With DFT-LDA, we obtain for V3CrO8 [Immm] a net magnetic moment μ of 0.41 μ_B/atom.
Calculations on CaHoPd2 [No. 225] (+3% biaxial strain parallel to (001)) with DFT (PBE) (remark: not the ground state) yield a net magnetic moment μ of 0.90 μ_B/atom.
With HSE06 hybrid DFT, we obtain for a free-standing 2D crystal of Zn3CoBr8 a net magnetic moment μ of 0.25 μ_B/atom.
With PBE+U, we obtain for Li2FeBO4 [No. 7] a net magnetic moment μ of 0.00 μ_B/atom.
Calculations on NaMn3F7 [No. 74] with r2SCAN meta-GGA yield a net magnetic moment μ of 0.00 μ_B/atom.
With DFT (PBEsol), we obtain for Sb2RuAlO6 [No. 12] (external pressure of 12 GPa) a net magnetic moment μ of 0.05 μ_B/atom.
Experiment gives CoNi3 (Fm-3m) a saturation moment per atom of 0.9 μB (extrapolated to 0 K and infinite field, magnetic induction). Calculations on CoNi3 [No. 123] with rSCAN yield a net magnetic moment μ of 0.97 μ_B/atom.
With DFT (PBEsol), we obtain for Co3Fe [No. 164] a net magnetic moment μ of 1.80 μ_B/atom.
Experiment gives Co2FeAl (Fm-3m) a saturation moment per atom of 1.317 μB. With SCAN, we obtain for Co2FeAl [No. 63] a net magnetic moment μ of 1.25 μ_B/atom.
Calculations on Co3Pd [No. 44] (ferromagnetic) with DFT (PBE) yield a net magnetic moment μ of 1.41 μ_B/atom.
Calculations on ErYInCd [No. 216] with DFT (PBEsol) yield a net magnetic moment μ of 0.62 μ_B/atom.
Calculations on rutile MoO2 [No. 136] (+1.2% [001] uniaxial strain) with DFT (PBE) yield a net magnetic moment μ of 0.67 μ_B/atom.
With r2SCAN meta-GGA, we obtain for BaLaV2O6 [No. 123] a net magnetic moment μ of 0.00 μ_B/atom.
With PBE+U, we obtain for Fe2PbSb3O8 [No. 40] a net magnetic moment μ of 0.07 μ_B/atom.
With HSE06 hybrid DFT, we obtain for Pb2NiWO6 [Fm-3m] (-2% uniaxial strain along [001]) a net magnetic moment μ of 0.20 μ_B/atom.
With r2SCAN meta-GGA, we obtain for Sr2ZrRuO6 [No. 87] (-1.5% biaxial strain parallel to (001)) a net magnetic moment μ of 0.20 μ_B/atom.
Calculations on MgMnZnN3 [No. 9] (-1.2% biaxial strain parallel to (100)) with DFT (PBE) yield a net magnetic moment μ of 0.33 μ_B/atom.
Calculations on Bi2CrFeO6 [No. 146] with DFT (PBEsol) (remark: not the ground state) yield a net magnetic moment μ of 0.74 μ_B/atom.
With DFT-LDA, we obtain for Re2S3Se [P3m1] a net magnetic moment μ of 0.00 μ_B/atom.
Calculations on TiNbO4 [No. 119] (+4.5% [001] uniaxial strain) with DFT (PBEsol) yield a net magnetic moment μ of 0.11 μ_B/atom.
With RPBE, we obtain for HgMnS2 [No. 8] (-1.6% biaxial strain parallel to (001)) a net magnetic moment μ of 0.00 μ_B/atom.
With r2SCAN meta-GGA, we obtain for NaCoGeO4 [P6222] a net magnetic moment μ of 0.19 μ_B/atom.
Calculations on BaNi2PAs [No. 99] (ferromagnetic) with WC yield a net magnetic moment μ of 0.09 μ_B/atom.
Measurements on CuMg0.5Mn1.5O4 (alloy, spinel, Fd-3m) find a saturation moment per atom of 0.489 μB (4.2 K, treated at 900 C in O2, cooled very slowly). Calculations on Cu2MgMn3O8 [No. 166] with rSCAN yield a net magnetic moment μ of 0.64 μ_B/atom.
Measurements on Ni0.5Pt0.5 (alloy, Fm-3m) find a saturation moment per atom of 0.22 μB (average moment per atom). With DFT (PBE), we obtain for L10 NiPt [No. 123] a net magnetic moment μ of 0.55 μ_B/atom.
Calculations on Ni3CoN [R3m] with DFT (PBEsol) yield a net magnetic moment μ of 0.05 μ_B/atom.
Calculations on PbFe2SnO6 [No. 146] (-2.4% uniaxial deformation along [0001], cell otherwise fixed) with DFT (PBEsol) yield a net magnetic moment μ of 0.00 μ_B/atom.
Calculations on Mn2OSe [No. 115] (-2% biaxial strain parallel to (001)) with DFT (PBEsol) yield a net magnetic moment μ of 0.00 μ_B/atom.
With DFT (PBE), we obtain for Ti4CoGe7 [No. 119] a net magnetic moment μ of 0.00 μ_B/atom.
With r2SCAN meta-GGA, we obtain for a sheet of FeOCl a net magnetic moment μ of 1.67 μ_B/atom.
With DFT (PBE), we obtain for V6Co7Ge16 [No. 225] a net magnetic moment μ of 0.26 μ_B/atom.
With DFT-LDA, we obtain for beta-H2CoO2 a net magnetic moment μ of 0.60 μ_B/atom.